DFT results

- Bi3S3O2 (space group I4/mmm), +0.8% biaxial strain in the (001) plane: PET-OMat-S+D3(BJ) (machine-learned potential) (remark: without LO-TO splitting) highest zone-center phonon frequency 521 cm⁻¹
- Ba2CdO3 (space group P-3m1): GGA-PBEsol hole mass (harmonic mean over directions) 0.935 m_e, elastic constant C11 112.5 GPa, elastic constant C12 95.01 GPa, elastic constant C13 66.20 GPa, elastic constant C33 140.3 GPa, elastic constant C44 34.43 GPa
- FeTaO4 (space group I-4m2), -1.2% biaxial strain in the (001) plane: GGA-PBEsol net magnetic moment 0.00 μB per atom
- Mg2Co3Ga (space group R-3m), -1% biaxial strain in the (0001) plane: SevenNet-l3i5 (machine-learned potential) volume 13.9 Å³ per atom
- PbMg3SSe3 (space group Pmm2): OFR2 volume 27.3 Å³ per atom
- Cs2NaLiSe2 (space group P-4m2): PET-MAD-S 1.6 (machine-learned potential) (remark: without LO-TO splitting) highest zone-center phonon frequency 273 cm⁻¹
- SrCuGe3 (space group I4mm): r2SCAN+rVV10 volume 19.7 Å³ per atom
- TaIrSi (space group F-43m), -3% uniaxial strain along [111]: HSE calculated band gap 1.37 eV
- YCuSnS3 (space group P21/m): GGA-PBEsol formation energy -1.12 eV per atom
- Sn4S7Se (space group Cm): HSE06+D3(BJ) calculated band gap 1.75 eV
- PbMg4SeTe4 (space group I4/mmm), at 6 GPa: r²SCAN change in volume -9.308 %
- Ba2PdAuP2 (space group P-6m2): MACE-MPA-0 (machine-learned potential) bulk modulus 64 GPa
- Mg3BeN2O (space group P4/mmm): TASK calculated smallest direct gap 2.753 eV
- TaMoC2 (space group R3m): SevenNet-0 (machine-learned potential) shear modulus (Hill average) 90.49 GPa, Young's modulus (Hill average) 248.1 GPa, elastic constant C11 447.3 GPa, elastic constant C12 231.0 GPa, elastic constant C13 264.5 GPa, elastic constant C33 471.3 GPa
- HfCoAl5 (space group P4/mmm): GGA-PBEsol formation energy -0.45 eV per atom
- B2CSe (space group I-42d), on the lattice of B2CS: HSE calculated band gap 1.51 eV
- magnesium orthosilicate (space group P-3m1), +1.2% uniaxial strain along [11-20]: vdW-DF2 volume 11.0 Å³ per atom [expt.: unstrained Mg2SiO4 (Pnma): volume = 10.33 Å³/atom (298 K, diffraction)]
- Ag4SiGeSe2S4 (space group Cm): GGA-PBEsol formation energy -0.26 eV per atom
- MnCo2Sn (space group P4/mmm): r²SCAN density of states within about 0.4 eV of the Fermi level 0.734 states/eV per atom, spin polarisation near the Fermi level -11.74 %, largest spin moment on one atom 3.489 μB [expt.: MnCo2Sn (L2_1, Fm-3m): ordered moment = 4 μB (for Mn)]
- TaNiCo (space group P63/mmc): GGA-PBEsol density of states within about 0.2 eV of the Fermi level 0.762 states/eV per atom, shear modulus (Hill average) 50.98 GPa, Young's modulus (Hill average) 143.0 GPa, elastic constant C11 339.8 GPa, elastic constant C12 264.0 GPa, elastic constant C13 140.5 GPa
- BaSrAsI (space group R3m): DD-RSH-CAM calculated smallest direct gap 2.586 eV
- Sr3SSe2 (space group P-3m1): GGA-PBEsol (remark: without LO-TO splitting) highest zone-center phonon frequency 231 cm⁻¹
- 4H-tin(IV) selenide: rVV10 lowest optical phonon at the zone centre (negative if imaginary) 24.20 cm⁻¹
- AgCu2Al (space group I4/mmm): EAM (force field) shear modulus (Hill average) 34.37 GPa, Young's modulus (Hill average) 94.15 GPa, elastic constant C11 151.5 GPa, elastic constant C12 107.7 GPa, elastic constant C13 107.8 GPa, elastic constant C33 135.8 GPa
- ordered Ga0.25Al0.75 (space group Cmmm): LDA density of states within about 0.2 eV of the Fermi level 0.387 states/eV per atom
- BeSO4 (space group I-4), at 3 GPa: GW (G0W0@PBEsol) calculated band gap 10.48 eV
- LuCoH6 (space group R-3m), +1.5% biaxial strain in the (0001) plane: DD-RSH-CAM calculated band gap 3.12 eV
- Zr3Rh2NiGa3 (space group P-62m): BEEF-vdW formation energy -0.76 eV per atom
- MgZn3Si4As8 (space group P1): GGA-PBEsol volume 21.8 Å³ per atom
- Cd4MgSeTe4 (space group I-4m2): GGA-PBEsol (remark: doubtful) static dielectric constant 10.9
- Mg2NiO3 (space group Immm), -1% uniaxial strain along [100]: HSE calculated band gap 5.26 eV
- SrCa4CdTe6 (space group C2/m): GGA-PBEsol formation energy -1.41 eV per atom